Calculated properties

Compound, Symmetry, System, Method, Remark, Result, measured
tetragonal ZnGa₂GeN₄, P-42m, -, a fit to the RPA's screening (on r²SCAN's bands), -, inverse range of the screening 1.43 Å⁻¹, -
tetragonal VO(AsO₄), P4/n, -, r²SCAN, -, volume 11.9 Å³ per atom, "VO(AsO4) (P21/c): volume = 11.92 Å³/atom (298 K, diffraction)"
orthorhombic NbV₃C₂ (101) surface, Imma, -, r²SCAN, -, surface energy 2.82 J/m², -
hexagonal KZr₄AlC₂O₂, P6₃/mmc, -, r²SCAN, -, formation energy -1.63 eV per atom, -
TaMo, Pm-3m, (111) surface, r²SCAN, -, surface energy 3.30 J/m², -
Pt2Si3, P21/c, -, r²SCAN, -, formation energy -0.55 eV per atom, -
tetragonal Mg₄TiO₅ (001) surface, I4/mmm, -, r²SCAN, -, surface energy 0.88 J/m², -
chalcopyrite AgInS₂ (110) surface, I-42d, -, r²SCAN+rVV10, -, ionization potential 6.10 eV, -
orthorhombic Th₂Co₂In (010) surface, Cmmm, -, RPBE, -, adsorption energy of N by RPBE -1.09 eV, -
Sc2Ti3Ge4, Pnma, -, r²SCAN, -, volume 17.3 Å³ per atom, -
β-BiTaO₄ (001) surface, -, -, r²SCAN+rVV10, about 0.5 eV more on a face of like energy, semilocal electron affinity 3.00 eV; semilocal ionisation energy 6.29 eV, -
tetragonal SrTa₂O₆, P4/m, -, HSE06, -, formation energy -3.08 eV per atom, -
cubic Zr₃Ni₆Si₂, Im-3m, -, r²SCAN, -, bulk modulus 176 GPa, -
ScV2Te3, P6322, -, r²SCAN+rVV10, -, volume 23.7 Å³ per atom, -
Zr4SiCN4, P63mc, -, r²SCAN, -, formation energy -1.54 eV per atom, -
triclinic Y₅GaTe₄, P-1, -, r²SCAN+rVV10, -, volume 28.5 Å³ per atom, -